Ba2 O5 Sc2 (Pbam, #55), at 8 GPa
functional: DFT-PBEsol
volume per atom: 14.3 Å³ per atom

C$_2$H$_{12}$Ga$_2$N$_2$ (P2$_1$/c, #14), at 2 GPa
functional: r2SCAN+D3(BJ)
volume per atom: 8.2 Å³ per atom

C2N4O4Se3 (C2/c)
functional: rVV10
volume per atom: 15.9 Å³ per atom

Co1 Pd2 Si4 Ti2 (P$\bar{3}$m1, #164), uniaxial [11$\bar{2}$0] strain of -0.8%
functional: PET-OMAD-S (machine-learned potential)
volume per atom: 15.3 Å³ per atom

S1 Se3 Ti1 W1 (C2/m, #12)
functional: rev-vdW-DF2
volume per atom: 20.6 Å³ per atom

Ge4 Mn1 Se5 (Immm, #71)
functional: SevenNet-l3i5 (machine-learned potential)
volume per atom: 22.3 Å³ per atom

Ga2 Mn1 (P4/mmm, #123)
functional: DFT-r2SCAN
volume per atom: 16.3 Å³ per atom

Ba2 Ni1 Pd1 Sb2 (P$\bar{6}$m2, #187), +2.4% equibiaxial strain in (0001)
functional: DFT-HSE06
volume per atom: 29.9 Å³ per atom

Ga2 Ge1 O6 Zn1 (P4/mmm, #123)
functional: DFT-r2SCAN
volume per atom: 10.7 Å³ per atom

As2 K5 Rb1 (P3m1, #156)
functional: DFT-r2SCAN
volume per atom: 38.1 Å³ per atom

C1 Si9 Sn4 (Cm, #8), uniaxial [001] strain of -0.8%
functional: GFN1-xTB (tight binding)
volume per atom: 21.1 Å³ per atom

Br2 Cl1 Na3 (P$\bar{3}$m1, #164)
functional: DFT-r2SCAN
volume per atom: 24.9 Å³ per atom

Pd2 S3 (R$\bar{3}$, #148)
functional: PET-OMAD-S (machine-learned potential)
volume per atom: 17.9 Å³ per atom

Co1 Fe1 Ga1 Zr1 (F$\bar{4}$3m, #216)
functional: PET-OMat-S (machine-learned potential)
volume per atom: 13.8 Å³ per atom

BNH2 (P43212), at 1.5 GPa
functional: r2SCAN+D3(BJ)
volume per atom: 8.2 Å³ per atom
experiment: BNH2 (P43212) at ambient pressure: volume 10.14 Å³/atom (diffraction)

Ga1 Ge3 Ir4 La2 (P$\bar{4}$m2, #115)
functional: SevenNet-0 (machine-learned potential)
volume per atom: 19.1 Å³ per atom

fluorite-type PtSn2 (Fm-3m), -1.5% biaxial strain in the (111) plane
functional: DFT-r2SCAN
volume per atom: 22.5 Å³ per atom
experiment: unstrained PtSn2 (Fm-3m): volume 22.19 Å³/atom (diffraction)

Cu1 Lu3 Se7 Si1 (P6$_3$, #173)
functional: PET-MAD-S 1.6+D3(BJ) (machine-learned potential)
volume per atom: 21.8 Å³ per atom

Nb2 Pd1 Se6 (C2/m, #12), -1.5% equibiaxial strain in (100)
functional: r2SCAN+D3(BJ)
volume per atom: 21.5 Å³ per atom

SrAuP (P63/mmc)
functional: PET-OMat-S (machine-learned potential)
volume per atom: 23.6 Å³ per atom

In4 S3 Te1 (C2/m, #12), ordering with Cm symmetry, 50% of pairs unlike
functional: PET-MAD-S 1.6 (machine-learned potential)
volume per atom: 27.0 Å³ per atom

F6 Ni1 Ru1 (P312, #149), uniaxial [1$\bar{1}$00] strain of -1%
functional: DFT-r2SCAN
volume per atom: 11.6 Å³ per atom

Cr1 Pt6 V1 (P4/mmm, #123), -1.5% equibiaxial strain in (001)
functional: BEEF-vdW
volume per atom: 15.0 Å³ per atom

Lu1 Mn6 Se8 (Fm$\bar{3}$m, #225), uniaxial [111] strain of +2%
functional: DFT-r2SCAN
remark: not the ground state
volume per atom: 30.9 Å³ per atom

Ge4 Hf3 Ru4 (Immm, #71)
functional: PET-OMAD-S (machine-learned potential)
volume per atom: 16.0 Å³ per atom

Mg4 Rb1 Sb3 (P4/mmm, #123), uniaxial [001] strain of +0.5%
functional: r2SCAN+D4
volume per atom: 31.0 Å³ per atom

Au2 Ge3 (P6$_3$/mmc, #194)
functional: rVV10
volume per atom: 21.1 Å³ per atom

Hg2 Mg1 Mn3 Te6 (C2, #5)
functional: PET-OMat-S (machine-learned potential)
volume per atom: 33.8 Å³ per atom

Al2 Ru1 Sr1 (Cmcm, #63)
functional: MACE-MPA-0 (machine-learned potential)
volume per atom: 22.4 Å³ per atom

Au1 Pd2 Tl1 (P4$_2$/mmc, #131)
functional: MACE-MPA-0 (machine-learned potential)
volume per atom: 17.9 Å³ per atom

HfPdFeGa (F-43m)
functional: DFT-PBEsol
remark: not the ground state
volume per atom: 14.7 Å³ per atom

Ag2 Cu1 Fe1 O8 P2 (P$\bar{4}$, #81), uniaxial [001] strain of -1.5%
functional: DFT-r2SCAN
volume per atom: 13.2 Å³ per atom